Simulation summary

Within a learned potential, which relaxed it where DFT didn't, Sc2HfMo (Fm-3m) is found to have a volume V from ML-potential-only geometry optimization of 20.27 Å³ per atom, a formation energy after relaxation with a machine-learned potential only of 0.332 eV/atom and a MLIP E<sub>hull</sub> (MLIP-relaxed structure) of 390 meV per atom. orthorhombic B<sub>6</sub>CrLaMo (#44) was studied in DFT (r2SCAN), where its mass density equals 6.34 g/cm^3, its ΔE vs. competing phases equals 53 meV per atom, its cohesive energy E<sub>c</sub> equals 6.08 eV/atom and its total density of states (TDOS) at E<sub>F</sub> equals 0.32 per eV per atom. orthorhombic Ac<sub>2</sub>CsCuS<sub>3</sub>Se (#63) was studied in DFT (r2SCAN), where its mass density equals 5.62 g/cm^3, its ΔE vs. competing phases equals 0 meV per atom and its cohesive energy E<sub>c</sub> equals 4.79 eV/atom. hexagonal MoSeTe (#186) was studied in derived from a calculation of effective masses (r2SCAN on HSE06+D3's structure, without spin-orbit coupling), where its r2SCAN hole effective mass averaged in the layer plane equals 0.79 mₑ. Within DFT (r2SCAN), L21 Cu2ZnAl (Fm-3m) is found to have a net spin moment of 0.00 μB per atom. Within DFT (r2SCAN), tetragonal Ge<sub>2</sub>Pd<sub>2</sub>Sr (#139) is found to have a flat-surface solar absorptance of 40 %, a negative of the ratio of the real to the imaginary part of the permittivity at 633 nm of 0.40, a R(633 nm) of 55 % and a T<sub>vis</sub> (daylight, 10 nm thick film) of 50 %. KYI3 (P6322) was studied in DFT (r2SCAN), where its net spin moment equals 0.00 μB per atom. Within DFT (r2SCAN), CsKMg2F6 (Pm-3m) is found to have a net spin moment of 0.00 μB per atom. Within DFT (r2SCAN), MnPdGe (P-62m) is found to have a maximum local moment m<sub>max</sub> of 3.90 μB, a magnetization of 0.92 T, a Fermi-level spin polarization magnitude of 1 % and a min(E<sub>non</sub>-FM) − E<sub>FM</sub> of 9 meV per magnetic atom. In the lab, MnPdGe (P-62m) shows a net moment of 1.17 μB/atom (at 6 K). Within DFT (r2SCAN), monoclinic dipotassium dimolybdate (K<sub>2</sub>Mo<sub>2</sub>O<sub>7</sub>) (#14) is found to have a mean atomic volume of 14.6 Å³ per atom. As measured, K2Mo2O7 (P-1) has a volume of 15.79 Å³/atom (diffraction). Within r2SCAN+D4, averaged at 300 K, α-zirconium nitride bromide is found to have an avg. m<sub>h</sub>* of 0.84 mₑ. Within DFT (r2SCAN), tetragonal K<sub>2</sub>O<sub>4</sub>SiZn (#82) is found to have a mass density of 3.40 g/cm^3, a ΔE vs. competing phases of -28 meV per atom and a cohesive energy E<sub>c</sub> of 4.74 eV/atom. 3R-MoTe2 (R3m) was studied in r2SCAN+D4, where its formation energy equals -0.31 eV/atom. In the lab, MoTe2 (P21/m) shows a formation enthalpy of -84 kJ/mol (powder, 298.15 K, quoted from O'Hare and Hope). trigonal KO<sub>9</sub>TaW<sub>2</sub> (#156) was studied in DFT (r2SCAN), where its net spin moment equals 0.00 μB per atom. Within r2SCAN+rVV10, YHCl (R-3m) is found to have a formation energy of -1.70 eV/atom. brannerite-type zinc metavanadate was studied in derived from perturbation theory for the dielectric response (r2SCAN), where its maximum principal refractive index n<sub>max</sub> equals 2.50 and its maximum principal value of the vanadium Born effective charge tensor equals 6.83 e. monoclinic O<sub>4</sub>Rb<sub>4</sub>Th (#12) (temperature: 300) was studied in Boltzmann equation in PET-OMat, on a structure that the potential relaxed and DFT didn't, where its fractional contribution of the wave-like channel to κ<sub>ph</sub> at T = 300 K from the BTE using a machine-learning potential (MLP) equals 13 %, its Γ<sub>4ph</sub>/Γ<sub>total</sub> of heat-carrying modes (300 K, BTE, ML potential) equals 29 % and its phonon mean free path at 50% cumulative lattice thermal conductivity at 300 K (BTE, machine-learning potential) equals 8.6 nm. Within DFT (r2SCAN), LuAgS2 (I41md) is found to have a net spin moment of 0.00 μB per atom. Within DFT (r2SCAN), Na₂CoS₂ (Ibam) is found to have a mean atomic volume of 20.2 Å³ per atom. Within perturbation theory (r2SCAN), tetragonal AgCd<sub>2</sub>LuTe<sub>4</sub> (#121) (temperature: 300, bands: hse06, carriers: electrons, doping: 19) is found to have an ion-clamped dielectric constant passed to AMSET of 6.9. Within DFT (r2SCAN), matlockite-type barium fluoride iodide (remark: without LO-TO splitting) is found to have a top zone-centre optical mode of 248 cm⁻¹. Within DD-r2SCANH with spin-orbit coupling, tetragonal gallium orthovanadate (GaVO<sub>4</sub>) (#109) is found to have a calculated VBM–CBM gap of 2.01 eV. hexagonal niobium(IV) carbide (NbC) (#194) was studied in DFT (r2SCAN), where its mean atomic volume equals 11.2 Å³ per atom. When NbC (Fm-3m) is measured, the volume is 11.16 Å³/atom (diffraction). Within r2SCAN+rVV10, monoclinic ClO<sub>4</sub>Ta (#7) is found to have a formation energy of -1.64 eV/atom. Within rev-vdW-DF2, orthorhombic bismuth triselenide (Bi<sub>2</sub>Se<sub>3</sub>) (#44) is found to have a net spin moment of 0.00 μB per atom. Na2PbSeBr2 (I4/mmm) was studied in DFT (r2SCAN), where its DOS effective mass of electrons m<sub>de</sub> equals 0.89 mₑ, its electron effective mass in the lightest direction equals 0.13 mₑ, its largest principal value of the conduction-band effective mass tensor equals 14.92 mₑ, its CB to CB+1 separation ΔE at the CBM k-point equals 0.75 eV, its hole density-of-states effective mass equals 1.08 mₑ and its m<sub>h</sub>* along the lightest direction equals 0.12 mₑ. orthorhombic butter of antimony (SbCl<sub>3</sub>) (#62) was studied in r2SCAN+D3, where its CBM effective mass equals 1.27 mₑ. orthorhombic B<sub>3</sub>NiW<sub>3</sub> (#63) was studied in r2SCAN+rVV10, where its formation energy equals -0.45 eV/atom. Within DFT (r2SCAN), trigonal I<sub>2</sub>Sc<sub>2</sub>Se (#164) (wavelength: 633, thickness: 10) is found to have a C* (CIE L*C*h) of 36, a flat-surface solar absorptance of 61 %, a T<sub>vis</sub> (daylight, 10 nm thick film) of 61 %, a width of the hyperbolic energy window of 0.73 eV and a reflectance contrast between polarisations at 633 nm of 17 points. orthorhombic perovskite calcium titanium oxide was studied in hybrid DFT (HSE06), where its mean atomic volume equals 11.1 Å³ per atom. Experiment gives it a volume of 11.17 Å³/atom (diffraction). Within DD-r2SCANH with spin-orbit coupling, tetragonal AsMg<sub>2</sub>NZn (#123) is found to have an offset of the lowest direct gap above the band gap computed with DD-r²SCANH of 0.15 eV. Within r2SCAN+rVV10, CsNaSn2O3 (R32) is found to have a net spin moment of 0.00 μB per atom.